LDA run on AlB2-type ScB2, at 5 gigapascals finished: V/N = 9.4 Å3/atom; vs observed: ScB2 (P6/mmm) at ambient pressure: volume = 10.08 Å³/atom (diffraction)
PBE run on HfNbC2 (space group P4/mmm) finished: V/N = 11.9 Å3/atom
PBEsol run on AlBN2 (space group Pmc2_1) finished: V/N = 8.1 Å3/atom
LDA run on Be5Pt (space group F-43m) finished: V/N = 8.5 Å3/atom
PET-OMAD-S (machine-learned potential) run on AlB2-type YB2, at 8 gigapascals finished: V/N = 11.3 Å3/atom; vs observed: YB2 (P6/mmm) at ambient pressure: volume = 11.98 Å³/atom (diffraction)
r2SCAN run on SiGe (space group P-6m2), +1.2% biaxial strain in the (0001) plane finished: V/N = 21.8 Å3/atom
rSCAN run on GaAl2N3 (space group P3m1), -3% biaxial strain in the (0001) plane finished: V/N = 10.2 Å3/atom
r2SCAN run on H-phase Ti2AlN finished: V/N = 13.1 Å3/atom
PET-OMAD-S (machine-learned potential) run on MgCu2-type BaPt2 finished: V/N = 20.6 Å3/atom
WC run on MgGeN2 (space group P3m1), (0001)-plane biaxial strain: +0.8% finished: V/N = 12.2 Å3/atom
PET-OMAD-S (machine-learned potential) run on B19 WIr finished: V/N = 14.7 Å3/atom; vs observed: volume = 14.78 Å³/atom (diffraction)
LDA run on TiAl3 (space group P4/mmm) finished: V/N = 15.5 Å3/atom
PBE run on In2AlN3 (space group P-3m1) finished: V/N = 11.5 Å3/atom
vdW-DF-cx run on fluorite-type CoSi2 finished: V/N = 12.8 Å3/atom; vs observed: volume = 12.87 Å³/atom (diffraction)
PBEsol run on Cs3RbH4 (space group Pm-3m) finished: V/N = 29.7 Å3/atom
rev-vdW-DF2 run on TiCd (space group P4/nmm) finished: V/N = 18.6 Å3/atom; vs observed: volume = 18.88 Å³/atom (diffraction)
EAM (force field) run on 4H-Ag (space group P63/mmc) finished: V/N = 17.1 Å3/atom; vs observed: volume = 18.04 Å³/atom (diffraction)
LDA run on MoP (space group P-6m2) finished: V/N = 14.0 Å3/atom; vs observed: volume = 14.35 Å³/atom (diffraction)
PBE run on WP (space group I41md) finished: V/N = 14.7 Å3/atom; vs observed: WP (Pnma): volume = 14.39 Å³/atom (diffraction)
revPBE run on MgZnSe2 (space group P3m1) finished: V/N = 26.8 Å3/atom
PBE run on C15 YPt2 finished: V/N = 18.9 Å3/atom; vs observed: volume = 18.34 Å³/atom (diffraction)
PET-OMAD-S (machine-learned potential) run on stishovite (SiO2), +1% axial strain in the [100] direction finished: V/N = 7.9 Å3/atom; vs observed: unstrained SiO2 (P42/mnm): volume = 7.76 Å³/atom (diffraction)
rSCAN run on antifluorite Na2O finished: V/N = 13.9 Å3/atom; vs observed: volume = 14.25 Å³/atom (diffraction)
r2SCAN+SOC run on LaAuGe (space group P6_3mc), (0001)-plane biaxial strain: -1.5% finished: V/N = 23.6 Å3/atom; vs observed: unstrained LaAuGe (P63mc): volume = 23.45 Å³/atom (diffraction)